Calculated properties

We ran the learned potential PET-MAD, at its own relaxed structure and not DFT's on Rb2SrO4 (space group I-42d) and found that its MLIP-relaxed volume is 18.91 Å^3/atom, its ML-potential formation energy E<sub>form</sub> is -1.664 eV/atom and its energy relative to competing phases (MLIP) is -40 meV/atom.
Experimentally, Co3TeO6 (R3) has an ordered moment of 2.87 μB (for Co, 1.5 K, neutron powder diffraction). We ran r²SCAN on Co<sub>3</sub>TeO<sub>6</sub> (space group #146) (remark: the magnetic order is undecided) and found that its maximum local moment m<sub>max</sub> is 2.54 μB, its saturation magnetisation μ_0M_s is 0.33 T and its energy by which FM order is favored over the best competing order is -17 meV per magnetic atom.
When Ag<sub>3</sub>In(PO<sub>4</sub>)<sub>2</sub> (space group #12) is calculated with r²SCAN, the magnetic moment per atom is 0.00 μB/atom.
When Rb<sub>3</sub>NaAu<sub>4</sub> (space group #119) is calculated with r²SCAN, the calculated density is 6.52 g/cm^3, the energy above the lowest-energy combination of other phases is 108 meV/atom and the E<sub>coh</sub> is 2.35 eV/atom.
As measured, LaSb (Fm-3m) has a cohesive energy of 913 kJ/mol (heats of formation). When LaSb (space group #123) is calculated with r2SCAN+rVV10, the calculated density is 7.22 g/cm^3, the energy above the lowest-energy combination of other phases is 285 meV/atom, the E<sub>coh</sub> is 4.75 eV/atom and the D(E<sub>F</sub>) is 0.34 per eV per atom.
We ran GGA-PBE on Li3AlP2 (space group I-42d) (no spin) and found that its E<sub>form</sub> is -0.75 eV/atom.
When CsV<sub>2</sub>F<sub>6</sub> (space group #74) is calculated with r2SCAN+rVV10, the calculated density is 4.10 g/cm^3, the energy above the lowest-energy combination of other phases is -38 meV/atom, the E<sub>coh</sub> is 5.06 eV/atom and the D(E<sub>F</sub>) is 0.21 per eV per atom.
We ran spin-polarised G0W0 from HSE06 (with PBE+U's spin-orbit coupling added) on cubic CsMnF<sub>3</sub> (start: HSE06) and found that its HSE06+G0W0 band gap with spin-orbit coupling is 8.29 eV, its conduction-band-edge exchange splitting ΔE<sub>ex</sub> (G₀W₀/HSE06 + SOC) is 0.00 eV and its onset of unoccupied d states measured from E<sub>C</sub> (G0W0+SOC, HSE06 starting point) is 1.99 eV.
When Ti<sub>2</sub>Ga<sub>2</sub>Al<sub>3</sub>Ge (space group #21) is calculated with r²SCAN, the calculated density is 5.22 g/cm^3, the energy above the lowest-energy combination of other phases is 15 meV/atom, the E<sub>coh</sub> is 4.14 eV/atom and the D(E<sub>F</sub>) is 0.27 per eV per atom.
When Sr2Nb5O10 (space group Amm2) is calculated with r²SCAN, the magnetic moment per atom is 0.00 μB/atom.
When TlAgSe (Pnma) is measured, the formation enthalpy is -0.2567 eV/atom (298 K, EMF). When TlAgSe (space group #62) is calculated with r2SCAN+rVV10, the E<sub>form</sub> is -0.30 eV/atom.
We ran r2SCAN+rVV10 on KPtPb<sub>2</sub> (space group #166) and found that its E<sub>form</sub> is -0.30 eV/atom.
When Al<sub>2</sub>SiS (space group #33) is calculated with r²SCAN, the magnetic moment per atom is 0.00 μB/atom.
We ran GGA-PBE on HoPt3 (space group Pm-3m) and found that its shear modulus of elasticity is 75 GPa and its Young's modulus E is 196 GPa.
When K<sub>2</sub>Ge<sub>2</sub>O<sub>5</sub> (space group #1) is calculated with r²SCAN, the average volume per atom is 17.4 Å^3/atom.
We ran r²SCAN on FeVSiO5 (space group C2/c) and found that its maximum local moment m<sub>max</sub> is 3.82 μB, its saturation magnetisation μ_0M_s is 0.39 T, its magnitude of the spin polarization at the Fermi level is 100 % and its energy by which FM order is favored over the best competing order is -190.4 meV per magnetic atom.
When Mn<sub>5</sub>O<sub>6</sub> (space group #12) is calculated with r²SCAN, the maximum local moment m<sub>max</sub> is 4.13 μB, the saturation magnetisation μ_0M_s is 0.47 T and the energy by which FM order is favored over the best competing order is -88 meV per magnetic atom.
When FeAl<sub>4</sub>(PO<sub>4</sub>)<sub>5</sub> (space group #2) is calculated with r2SCAN+rVV10, the E<sub>form</sub> is -2.70 eV/atom.
When H<sub>30</sub>Si<sub>14</sub>C<sub>6</sub>O<sub>25</sub> (space group #150) is calculated with r2SCAN+rVV10, the average volume per atom is 12.5 Å^3/atom.
When CoFeAlO<sub>4</sub> (space group #74) is calculated with GGA-PBE, the computed bandgap energy is 0.00 eV.
Experiment gives CNBr (Pmmn) a formation enthalpy of 33.58 kcal/mol (298 K). We ran r2SCAN+rVV10 on CNBr (space group #59) and found that its E<sub>form</sub> is 0.52 eV/atom.
When PaPo<sub>2</sub> (space group #129) is calculated with r2SCAN+rVV10, the E<sub>form</sub> is -0.52 eV/atom.
We ran r²SCAN on Na2CaCu2As2 (space group Pm) and found that its E<sub>form</sub> is -0.56 eV/atom.
When ThI2F2 (space group R-3m) is calculated with r2SCAN+rVV10, the magnetic moment per atom is 0.00 μB/atom.